Simulation summary

ordered MgS0.6Te0.4 [No. 119] by HSE06 hybrid DFT => calculated minimum direct band gap 2.927 eV
In8As7Sb [P-4m2] by r2SCANh => calculated minimum direct band gap 0.368 eV
O2Zr [No. 62] by HISS+SOC => calculated minimum direct band gap 6.700 eV [measured: O2Zr (monoclinic, P21/c): smallest direct gap = 5.3 eV (electron energy loss spectroscopy)]
Pb3GeS3Se [Pmmm] by HSE06 hybrid DFT => calculated minimum direct band gap 0.362 eV, directional harmonic mean hole mass ⟨1/mh*⟩⁻¹ 0.115 m₀
I6Pb2Zn [No. 12] by HSE06 hybrid DFT => calculated minimum direct band gap 2.999 eV
Al2AsGaInP3 [No. 6] by GGA-PBEsol => calculated minimum direct band gap 1.073 eV
HfO4Sn [No. 65] by sX-LDA => calculated minimum direct band gap 4.325 eV
Al2CO [P-4m2], +4.5% biaxial strain in the (001) plane, other dimensions held by revM11 => calculated minimum direct band gap 7.827 eV
HNaS [No. 63] by r2SCAN meta-GGA => calculated minimum direct band gap 3.839 eV
Cl2F2InRb [No. 123], in the CsInF2Cl2 lattice by HSE06 hybrid DFT => calculated minimum direct band gap 4.895 eV, median optical excitation energy 11.94 eV
Li4Sb2Sr [No. 166], sheared by +4.5% between the [1-100] and [0001] axes by HSE06 hybrid DFT => calculated minimum direct band gap 2.037 eV, energy difference ΔE with respect to the unstrained lattice 2.933 meV atom⁻¹, shear component of the stress tensor 0.895 GPa
MoSiGe [P3212], at 6 GPa by HISS => calculated minimum direct band gap 1.213 eV
AgAl2LiSe4 [No. 121], sheared by +1.8% between the [110] and [001] axes by mTASK => calculated minimum direct band gap 3.681 eV
AlBGaInP4 [No. 6], -3.6% [001] uniaxial strain, lateral dimensions fixed by RS-DDH => calculated minimum direct band gap 1.191 eV
LiOPSr2 [No. 123] by HSE06 hybrid DFT => calculated minimum direct band gap 0.654 eV
BrO6PdRb [No. 149], in the CsPdO6Br lattice by GGA-PBEsol => calculated minimum direct band gap 1.412 eV